Computed values

## SnCdS$_2$ (space group R3m, no. 160), two-dimensional (2D) nanosheet, 2 layers
HSE06@PBE results
computed smallest direct gap: 1.167 eV

## In2TeSe, sheet
r2SCAN meta-GGA results
remark: doubtful
electron affinity: 4.17 eV

## CoSc$_3$C$_4$ (space group Immm, no. 71), (100) face, 6.8 Å film
PET-OMat-S (machine-learned potential) results
surface energy: 1.63 J/m2

## Pb$_2$GeSi$_3$C$_3$Sn$_3$ (space group Cm, no. 8)
DFT-LDA results
remark: doubtful: the cell and its end members may not have kept one structure
energy of mixing from GeSiCSn and PbSiCSn in the Cm structure: 50 meV/atom

## AlMn$_8$Nb$_2$Zr (space group P3m1, no. 156)
GGA-PBE results
density of states within about 0.4 eV of the Fermi level: 1.227 states/eV per atom
spin polarisation near the Fermi level: 2.26 %
largest spin moment on one atom: 1.202 μB
energy of mixing from Zr3Mn8Al and Nb3Mn8Al in the P3m1 structure: 1.432 meV/atom

## SnGeSe$_2$ (space group P2$_1$/m, no. 11)
HSE06@PBE results
computed band gap: 0.98 eV

## NiAg (space group P4/mmm)
GGA-PBE results
remark: doubtful: it includes the strain energy of another functional's geometry
energy of mixing from Ni and Ag in the Fm-3m structure: 297.3 meV/atom

## In2AlP3 (space group P3m1), Hg substituting for In (site 2 of 2), 12.5% Hg
GGA-PBE results
remark: doubtful: the moment doesn't fit the electron count, so bands are partly filled on this k-mesh
net spin moment of the cell: 0.500 μB
largest spin moment on one atom: 0.055 μB

## MgZnO2 (space group R-3m), (11-20) surface, 7.5 Å film
GGA-PBEsol results
ionization energy: 4.76 eV

## white tin (elemental tin), (110) face, 6.3 Å film
DFT-LDA results
work function: 4.31 eV
experiment: Sn (I41/amd): work function 4.4 eV (W0 in W = W0 + alpha T, extrapolated to 0 K, thermionic emission)

## bcc indium metal, (110) face, 10.5 Å film
DFT-LDA results
remark: doubtful: it includes the strain energy of another functional's geometry
surface energy: 0.48 J/m2
experiment: In (I4/mmm): mean surface energy 0.6 J/m²

## Heusler MnNi2Sn (space group Fm-3m), (110) surface, 6.3 Å film
GGA-PBE results
remark: doubtful: it includes the strain energy of another functional's geometry
surface energy: 1.11 J/m2

## Zn$_2$BVAs$_4$ (space group I-4, no. 82), Ge$_{\mathrm{B}}$ center, 1 in 4
GGA-PBEsol results
net spin moment of the cell: 0.926 μB
largest spin moment on one atom: 0.287 μB

## copper diphosphide (space group P2$_1$/c, no. 14)
HSE06 hybrid DFT results
computed band gap: 1.46 eV
experiment: band gap 1.55 eV (optical absorption edge at room temperature)

## Al$_2$GaAs$_3$ (space group I-4m2, no. 119), (100) face, 6.0 Å film
r2SCAN meta-GGA results
computed smallest direct gap: 0.890 eV

## NbTaAsP (space group Imm2, no. 44), (010) face, 3.4 Å film
GGA-PBEsol results
surface energy: 2.11 J/m2

## HgGeCl$_6$, two-dimensional (2D) nanosheet
DFT-LDA results
electron affinity: 5.23 eV

## delta-AuSn (space group P63/mmc), (11-20) surface, 8.6 Å film
DFT-LDA results
work function: 4.69 eV

## marcasite-type ruthenium diantimonide, Fe$_{\mathrm{Ru}}$ center, under -2.4% of biaxial strain in the (001) plane, 25% Fe
PW91 results
computed gap between filled and empty levels: 0.000 eV

## aluminium, (110) face, 5.6 Å film
r2SCAN meta-GGA results
remark: doubtful: it includes the strain energy of another functional's geometry
surface energy: 1.02 J/m2
experiment: Al (Fm-3m): mean surface energy 0.98 J/m² (solid-vapor surface)

## ZrO2, (100) film, about 7 Å thick, with S for the outermost O
GGA-PBEsol results
computed band gap: 0.00 eV

## lithium fluoride, neutral V$_{\mathrm{F}}$ center, 32-atom cell, Li-rich
DFT-LDA results
remark: doubtful: it includes the strain energy of another functional's geometry
formation energy: 1.19 eV

## PbC2O4 (space group P-1)
rev-vdW-DF2 results
hole mass (harmonic mean over directions): 1.473 m_e

## beta-disodium disulfide, (11-20) face, 11.2 Å film
HSE06@PBE results
ionization energy: 4.79 eV